DFT-LDA run on Sn2SeS3, neutral S-on-Sn antisite (next to 4 S and 2 Se) in a sheet, 36-atom cell finished: electron affinity (EA) = 5.59 eV
rev-vdW-DF2 run on trigonal AlGa2As3(11-20) surface (space group P3m1, trigonal), film 10.0 angstroms in thickness finished: electron affinity (EA) = 4.42 eV
DFT-LDA run on w-boron nitride(11-20) surface (space group P63mc, hexagonal), film 7.7 angstroms in thickness finished: electron affinity (EA) = 3.03 eV [expt.: BN (cubic, F-43m): electron affinity = -0.3 eV]
PBEsol+D3(BJ) run on alpha-NaAlO2 (space group R-3m), (11-20) surface, 8.6 Å film finished: electron affinity (EA) = 1.74 eV
DFT (PBEsol) run on monoclinic HfZr2Se6 (space group C2/m, monoclinic), atomically thin sheet, 1-layer finished: electron affinity (EA) = 5.18 eV
DFT (PBEsol) run on monoclinic BiSb3SeTe5(010) surface (space group Cm, monoclinic), film 8.5 angstroms in thickness finished: electron affinity (EA) = 4.06 eV
DFT (PBEsol) run on wurtzite AlN (space group P63mc), (10-10) surface, 10.8 Å film finished: electron affinity (EA) = 3.04 eV [expt.: AlN (P63mc): electron affinity = 1.9 eV]
DFT (PBEsol) run on coloradoite (mercury(II) telluride), (110)-oriented surface, film 9.2 angstroms in thickness finished: electron affinity (EA) = 4.25 eV [expt.: HgTe (F-43m): electron affinity = 5.5 eV]
HSE06@PBE run on hexagonal Ga2TeSe (space group P63mc, hexagonal), atomically thin sheet, 1-layer (remark: doubtful) finished: electron affinity (EA) = 3.83 eV
revPBE+D3(BJ) run on zinc telluride (ZnTe), thin (110)-oriented layer, ≈9 Å thick, Te → Se substitution at the outermost Te sites finished: electron affinity (EA) = 3.95 eV
r2SCAN+D3(BJ) run on monoclinic In2Ga4Se3S3 (space group Cm, monoclinic), atomically thin sheet, 1-layer (remark: doubtful) finished: electron affinity (EA) = 3.96 eV
WC run on zinc blende aluminum monophosphide(110) surface, film 13.6 angstroms in thickness finished: electron affinity (EA) = 4.55 eV
DFT (r2SCAN) run on monoclinic Ga2Al2GeO8(001) surface (space group C2/m, monoclinic), film 22.9 angstroms in thickness finished: electron affinity (EA) = 4.80 eV
hybrid DFT (HSE06) run on SnPtS4, atomically thin sheet finished: electron affinity (EA) = 4.63 eV
DFT (r2SCAN) run on cubic diamond (carbon), (111)-oriented surface, H-terminated 12.3 Å slab finished: electron affinity (EA) = 0.43 eV
PBEsol+D3(BJ) run on tetragonal Li2ClF(110) surface (space group P4/mmm, tetragonal), film 11.9 angstroms in thickness (remark: doubtful: the cells may differ in a second way, such as a distortion that only some of them made, so their differences needn't come from the stated change) finished: electron affinity (EA) = 0.46 eV
DFT (r2SCAN) run on trigonal In2AlSb3(11-20) surface (space group P3m1, trigonal), film 9.1 angstroms in thickness finished: electron affinity (EA) = 3.84 eV
PBE+D3(BJ) run on orthorhombic CdHgZnS3(010) surface (space group Imm2, orthorhombic), film 5.9 angstroms in thickness finished: electron affinity (EA) = 4.11 eV
DFT-LDA run on zinc blende SiGe(110) surface (space group F-43m, cubic), H-terminated 4.0 Å slab finished: electron affinity (EA) = 2.62 eV
DFT (PBEsol) run on β-gallium sesquioxide(100) surface (space group C2/m, monoclinic), film 17.9 angstroms in thickness finished: electron affinity (EA) = 4.86 eV [expt.: electron affinity = 4 eV (single crystal, (100) face, photoemission spectroscopy)]
DFT (PBEsol) run on ZrTiO4 (space group Pmn21), (100) surface, 7.8 Å film finished: electron affinity (EA) = 3.55 eV
HSE03 run on V2ClF2Br3, atomically thin sheet (remark: doubtful) finished: electron affinity (EA) = 5.38 eV
DFT (PBE) run on tetragonal lithium gallium disulfide (LiGaS2) (space group I-42d, tetragonal), (110)-oriented surface, film 4.0 angstroms in thickness finished: electron affinity (EA) = 3.35 eV
PBE0@PBE run on rhombohedral Bi2Se3 (space group R-3m), sheet, 2 layers finished: electron affinity (EA) = 4.68 eV